At the PET-OMAD-S+D3(BJ) (machine-learned potential) level, orthorhombic ordered Cd0.2Hg0.6Zn0.2Te [Imm2, #44] shows a formation energy of -0.1 eV/atom.

At the DFT-LDA level, tetragonal BaYBi [I4/mmm, #139] (remark: doubtful: it includes the strain energy of another functional's geometry) shows a formation energy of -0.8 eV/atom.

According to r2SCAN+D3(BJ)-ATM, rhombohedral InAl3BAs5 [R3m, #160] has a formation energy of -0.3 eV/atom.

According to HSE, trigonal InBP2 [P3m1, #156] (remark: doubtful: it includes the strain energy of another functional's geometry) has a formation energy of 0.1 eV/atom.

According to DFT-LDA, orthorhombic ordered Cd0.2Hg0.8Se0.2S0.6Te0.2 [C222, #21] (remark: doubtful: it includes the strain energy of another functional's geometry) has a formation energy of -0.3 eV/atom.

At the DFT-LDA level, tetragonal ZrPd3 [I4/mmm, #139] (remark: doubtful: it includes the strain energy of another functional's geometry) shows a formation energy of -0.8 eV/atom. As measured, ZrPd3 (P63/mmc) has a formation enthalpy of -338 kJ/mol, or -0.875 eV per atom.

According to BLYP+D3, monoclinic ordered CuAlSe0.5Te1.5 [Cm, #8] (remark: doubtful: it includes the strain energy of another functional's geometry) has a formation energy of -0.4 eV/atom.

At the HSE level, orthorhombic W2MoVO8 [Cmm2, #35] (remark: doubtful: it includes the strain energy of another functional's geometry) shows a formation energy of -2.0 eV/atom.

According to r²SCAN, Ca2YAu2AgIn3 [Amm2] has a formation energy of -0.7 eV/atom.

According to r2SCAN+D3(BJ)-ATM, Hg3S2Se [Cc] has a formation energy of -0.3 eV/atom.

At the HSE level, monoclinic Sr2Ag2ZrSe4S [Cm, #8] shows a formation energy of -1.4 eV/atom.

At the TM level, CoS2Cl2 [C2/m] (remark: doubtful: it includes the strain energy of another functional's geometry) shows a formation energy of -0.6 eV/atom.

According to vdW-DF2, NbPt2Se2STe3 [Cm] (remark: doubtful: it includes the strain energy of another functional's geometry) has a formation energy of -0.2 eV/atom.

At the HSE06+D3(BJ) level, h-ditungsten trinitride (remark: doubtful: it includes the strain energy of another functional's geometry) shows a formation energy of 0.0 eV/atom.

At the r²SCAN level, Y3GaCu4O8 [C2/m] shows a formation energy of -2.3 eV/atom.

At the rVV10 level, monoclinic ordered BiSbS1.5Te1.5 [Pm, #6] shows a formation energy of -0.3 eV/atom.

According to vdW-DF3-opt2, cubic ordered Mg0.5Zn0.5Ag [Fm-3m, #225] (remark: doubtful: it includes the strain energy of another functional's geometry) has a formation energy of -0.2 eV/atom.

According to GGA-PBEsol, ZrPdGe [Pnma] has a formation energy of -1.0 eV/atom.

At the AM05 level, monoclinic HfLi4Hg [C2/m, #12] shows a formation energy of 0.1 eV/atom.

At the PET-OMat-S (machine-learned potential) level, VZnGa2 [I-4m2] shows a formation energy of -0.1 eV/atom.

At the r²SCAN level, AuSn4Sb2 [C2/m] shows a formation energy of 0.1 eV/atom.

According to GGA-PBEsol, CeNiAl3Si [Cm] has a formation energy of -0.5 eV/atom.

According to r2SCAN+rVV10, Ti6Pb2O [P-3m1] has a formation energy of -0.8 eV/atom.

At the HSE level, orthorhombic Cd2OS [Pmmn, #59] shows a formation energy of -0.8 eV/atom.